r2SCAN+rVV10 gives GdS₂H (space group R3̄m) a largest atomic magnetic moment of 6.96 μB, a μ_0M_s of 0.00 T and a lowest energy among non-FM spin configurations, referenced to FM of -1 meV per magnetic atom.
r2SCAN+U+rVV10 predicts that Mn₃Ni₂O₈ (space group Pmn2₁) has a largest atomic magnetic moment of 2.59 μB, a μ_0M_s of 0.45 T and a lowest energy among non-FM spin configurations, referenced to FM of -47 meV per magnetic atom.
r2SCANh gives MnZnGeO₄ (space group Pnma) a largest atomic magnetic moment of 4.22 μB, a μ_0M_s of 0.00 T and a lowest energy among non-FM spin configurations, referenced to FM of -18 meV per magnetic atom.
DFT-r2SCAN predicts that Al₂Co₂₁B₆ (space group Fm3̄m) has a largest atomic magnetic moment of 2.12 μB, a μ_0M_s of 1.08 T, a magnitude of the spin polarisation P at the Fermi energy of 56 % and a lowest energy among non-FM spin configurations, referenced to FM of 26 meV per magnetic atom.
r2SCAN+rVV10 predicts that Pd₂NiTe₂ (space group P6₃/mmc) (remark: the magnetic order is undecided) has a largest atomic magnetic moment of 0.23 μB, a μ_0M_s of 0.02 T, a magnitude of the spin polarisation P at the Fermi energy of 16 % and a lowest energy among non-FM spin configurations, referenced to FM of -18 meV per magnetic atom.
DFT-r2SCAN predicts that YCl (space group R3̄m) (remark: the magnetic order is undecided) has a largest atomic magnetic moment of 0.27 μB, a μ_0M_s of 0.17 T, a magnitude of the spin polarisation P at the Fermi energy of 80 % and a lowest energy among non-FM spin configurations, referenced to FM of 1 meV per magnetic atom.
r2SCAN+rVV10 predicts that Gd3AsS2 (space group P-3m1) has a largest atomic magnetic moment of 7.04 μB, a μ_0M_s of 0.00 T, a magnitude of the spin polarisation P at the Fermi energy of 0.00 % and a lowest energy among non-FM spin configurations, referenced to FM of -30 meV per magnetic atom.
DFT-r2SCAN gives Nb₃Gd₁₂AsO₂₈ (space group C2/m) (remark: the magnetic order is undecided) a largest atomic magnetic moment of 6.87 μB, a μ_0M_s of 0.00 T and a lowest energy among non-FM spin configurations, referenced to FM of -3 meV per magnetic atom.
r2SCAN+U gives WNiSr₂O₆ (space group P2₁/c) a largest atomic magnetic moment of 1.71 μB, a μ_0M_s of 0.00 T and a lowest energy among non-FM spin configurations, referenced to FM of -13 meV per magnetic atom. Measurements on WNiSr2O6 (I4/m) find an ordered moment of 1.9 μB (for Ni, give or take 0.2, at 1.5 K, by neutron diffraction, on a powder).
r2SCAN+U gives Ba24Mn7GaO40 (space group I-4m2) (remark: the magnetic order is undecided) a largest atomic magnetic moment of 2.37 μB, a μ_0M_s of 0.04 T and a lowest energy among non-FM spin configurations, referenced to FM of -2 meV per magnetic atom.
DFT-r2SCAN gives TiAl3-type Pd₃V a largest atomic magnetic moment of 1.67 μB, a μ_0M_s of 0.00 T, a magnitude of the spin polarisation P at the Fermi energy of 0.00 % and a lowest energy among non-FM spin configurations, referenced to FM of -82 meV per magnetic atom.
DFT-HSE06 gives NiZnSi₂O₆ (space group C2/c) (remark: the magnetic order is undecided) a largest atomic magnetic moment of 1.73 μB, a μ_0M_s of 0.00 T and a lowest energy among non-FM spin configurations, referenced to FM of -1 meV per magnetic atom.
DFT-r2SCAN gives GdLaO₂ (space group R3̄m) a largest atomic magnetic moment of 6.86 μB, a μ_0M_s of 0.00 T, a magnitude of the spin polarisation P at the Fermi energy of 0.00 % and a lowest energy among non-FM spin configurations, referenced to FM of -9 meV per magnetic atom.
DFT-r2SCAN predicts that BiInTi₆ (space group Pm3̄) has a largest atomic magnetic moment of 0.81 μB, a μ_0M_s of 0.54 T, a magnitude of the spin polarisation P at the Fermi energy of 7 % and a lowest energy among non-FM spin configurations, referenced to FM of 14 meV per magnetic atom.
DFT-r2SCAN predicts that FeBaF₄ (space group Cmc2₁) has a largest atomic magnetic moment of 3.36 μB, a μ_0M_s of 0.00 T and a lowest energy among non-FM spin configurations, referenced to FM of -31 meV per magnetic atom. Measurements on FeBaF4 (Cmc21) find an ordered moment of 4.1 μB (for Fe, 4.2 K).
DFT-r2SCAN predicts that hexagonal close-packed Tm (remark: 4f moments left out) has a largest atomic magnetic moment of 0.34 μB, a μ_0M_s of 0.23 T, a magnitude of the spin polarisation P at the Fermi energy of 4 % and a lowest energy among non-FM spin configurations, referenced to FM of 9 meV per magnetic atom. When it is measured, the ordered moment is 7 μB (hexagonal, for Tm, neutron diffraction) and the saturation magnetisation is 2.766 T (extrapolated to 0 K).
PBE0 gives Zr15TaO32 (space group P1) (remark: the magnetic order is undecided) a largest atomic magnetic moment of 0.35 μB and a μ_0M_s of 0.02 T.
r2SCAN+U gives VMg₄O₅ (space group C2/m) a largest atomic magnetic moment of 2.20 μB, a μ_0M_s of 0.00 T and a lowest energy among non-FM spin configurations, referenced to FM of -142 meV per magnetic atom.
DFT-r2SCAN predicts that WV₇Sc₈O₃₂ (space group P1) (remark: the magnetic order is undecided) has a largest atomic magnetic moment of 0.70 μB, a μ_0M_s of 0.00 T and a lowest energy among non-FM spin configurations, referenced to FM of -1 meV per magnetic atom.
OFR2 gives GaNi₃ (space group Pm3̄m) a largest atomic magnetic moment of 0.32 μB, a μ_0M_s of 0.23 T, a magnitude of the spin polarisation P at the Fermi energy of 61 % and a lowest energy among non-FM spin configurations, referenced to FM of 15 meV per magnetic atom. Experiment gives GaNi3 (Pm-3m) a saturation moment per atom of 0.122 μB (doped with 1 at.% Fe; printed per Fe atom, magnetization).
DFT-r2SCAN predicts that MnYB (space group Cmcm) has a largest atomic magnetic moment of 2.89 μB, a μ_0M_s of 0.00 T, a magnitude of the spin polarisation P at the Fermi energy of 0.00 % and a lowest energy among non-FM spin configurations, referenced to FM of -56 meV per magnetic atom.
DFT-r2SCAN gives Ba2CuIrO6 (space group I4/m) a largest atomic magnetic moment of 1.09 μB, a μ_0M_s of 0.00 T and a lowest energy among non-FM spin configurations, referenced to FM of -17 meV per magnetic atom.
DFT-r2SCAN predicts that Ag₂CeSi₂ (space group I4/mmm) (remark: the magnetic order is undecided) has a largest atomic magnetic moment of 0.92 μB, a μ_0M_s of 0.00 T and a magnitude of the spin polarisation P at the Fermi energy of 0.00 %. When it is measured, the ordered moment is 0.93 μB (for Ce).
DFT-HSE06 predicts that Mn₃Zn₂O₈ (space group P6₃mc) (remark: the magnetic order is undecided) has a largest atomic magnetic moment of 2.59 μB, a μ_0M_s of 0.79 T and a lowest energy among non-FM spin configurations, referenced to FM of 0.0 meV per magnetic atom.
DFT-r2SCAN predicts that Pt₄Pd₃ (space group Immm) (remark: the magnetic order is undecided) has a largest atomic magnetic moment of 0.44 μB, a μ_0M_s of 0.29 T, a magnitude of the spin polarisation P at the Fermi energy of 31 % and a lowest energy among non-FM spin configurations, referenced to FM of 3 meV per magnetic atom.
r2SCAN+rVV10 predicts that Lu6Al2C (space group P4/mmm) has a largest atomic magnetic moment of 0.17 μB, a μ_0M_s of 0.00 T, a magnitude of the spin polarisation P at the Fermi energy of 0.00 % and a lowest energy among non-FM spin configurations, referenced to FM of -6 meV per magnetic atom.
r2SCAN+rVV10 predicts that TcCu₂I₆ (space group R3̄) has a largest atomic magnetic moment of 2.18 μB, a μ_0M_s of 0.00 T and a lowest energy among non-FM spin configurations, referenced to FM of -24 meV per magnetic atom.
r2SCAN+rVV10 gives MnAsSe₃ (space group C2/m) a largest atomic magnetic moment of 4.38 μB, a μ_0M_s of 0.00 T and a lowest energy among non-FM spin configurations, referenced to FM of -41 meV per magnetic atom.
DFT-r2SCAN gives Mg4AuTi5O16 (space group P1) a largest atomic magnetic moment of 0.31 μB, a μ_0M_s of 0.00 T and a lowest energy among non-FM spin configurations, referenced to FM of -14 meV per magnetic atom.
r2SCAN+U predicts that Mo₈Sc₇PrBa₁₆O₄₈ (space group Fmmm) (remark: 4f moments left out; the magnetic order is undecided) has a largest atomic magnetic moment of 0.53 μB, a μ_0M_s of 0.04 T and a lowest energy among non-FM spin configurations, referenced to FM of -12 meV per magnetic atom.
r2SCAN+U predicts that V₇MnSr₁₆O₃₂ (space group C2/m) (remark: the magnetic order is undecided) has a largest atomic magnetic moment of 3.30 μB, a μ_0M_s of 0.16 T and a lowest energy among non-FM spin configurations, referenced to FM of 0.0 meV per magnetic atom.
DFT-r2SCAN predicts that Nb4O5 (space group P42/nmc) has a largest atomic magnetic moment of 0.17 μB, a μ_0M_s of 0.00 T and a lowest energy among non-FM spin configurations, referenced to FM of -13 meV per magnetic atom.